crystal	symmetry	case	functional	cell volume per atom [Å^3/atom]	measured
4H-SiC	-	+1% equibiaxial strain in (0001)	Tersoff (force field)	10.3	unstrained SiC (R3m): volume = 10.33 Å³/atom (diffraction)
fluorite-type ScH2	Fm-3m	-	SevenNet-l3i5 (machine-learned potential)	9.1	volume = 9.12 Å³/atom (diffraction)
monoclinic Ge1 P4 Si1 Zn2	Pc	-	DFT-r2SCAN	19.4	-
tetragonal InNbO4 (indium niobium oxide)	P-4m2	at 2 GPa	MACE-MPA-0 (machine-learned potential)	11.5	InNbO4 (P2/c) at ambient pressure: volume = 11.96 Å³/atom (diffraction)
rhombohedral ScInO3 (scandium indium oxide)	R32	-4.5% equibiaxial strain in (0001)	DFT-PBE	12.0	-
monoclinic TaPtSe4 (tantalum platinum selenide)	P2/m	-	PBE+D3(BJ)	21.7	-
rutile (TiO2)	-	-0.5% equibiaxial strain in (001)	PET-OMat-S (machine-learned potential)	10.6	unstrained TiO2 (P42/mnm): volume = 10.38 Å³/atom (diffraction)
tetragonal CuZn2ScSe4 (copper zinc scandium selenide)	I-42m	-	PET-OMAD-S (machine-learned potential)	23.0	-
rhombohedral C5 Si4 Zr1	R3m	-	DFT-r2SCAN	11.5	-
YScO3	P63/mmc	+2.4% biaxial strain in the (10-10) plane	DFT-PBE	14.0	-
LiCuO	Cmcm	-	SevenNet-0 (machine-learned potential)	13.4	LiCuO (I4/mmm): volume = 11.50 Å³/atom (diffraction)
Pb2ZrTiO6	Amm2	-	MACE-MPA-0 (machine-learned potential)	14.4	-
monoclinic Mo5CrN6 (molybdenum chromium nitride)	C2/m	-3% equibiaxial strain in (001)	SevenNet-0 (machine-learned potential)	9.6	-
IrCu3	R-3m	-	SevenNet-0 (machine-learned potential)	13.0	-
monoclinic B1 Ga1 In2 N4	Cm	at 4 GPa	GFN1-xTB (tight binding)	12.6	-
fresnoite (Ba2TiSi2O8)	-	+1.5% equibiaxial strain in (001)	DFT-PBE	15.4	unstrained Ba2TiSi2O8 (P4bm): volume = 16.17 Å³/atom (diffraction)
HgTiNSb	P3m1	-	DFT-PBE	24.5	-
LiRuIn2	Fm-3m	-	DFT-PBEsol	16.5	volume = 16.69 Å³/atom (diffraction)
trigonal Na2CoNiO4 (sodium cobalt nickel oxide)	P-3m1	-	DFT-PBE	9.9	-
Ba2FeNbO6	Amm2	spins alternating (001) planes	DFT-PBE	13.8	-
orthorhombic Zn3WN4 (zinc tungsten nitride)	Pmn21	-	PET-OMat-S (machine-learned potential)	12.6	-
rhombohedral Sb	R-3m	-	PBEsol+D3(BJ)	28.0	volume = 30.21 Å³/atom (299 K, diffraction)
cubic Ba2HfZrO6 (barium hafnium zirconium oxide)	Fm-3m	under uniaxial strain of -1.5% in the [110] direction	PET-OMAD-S+D3(BJ) (machine-learned potential)	14.1	-
tetragonal ScGa2AlO6 (scandium gallium aluminum oxide)	P4/mmm	-	MACE-MPA-0 (machine-learned potential)	12.1	-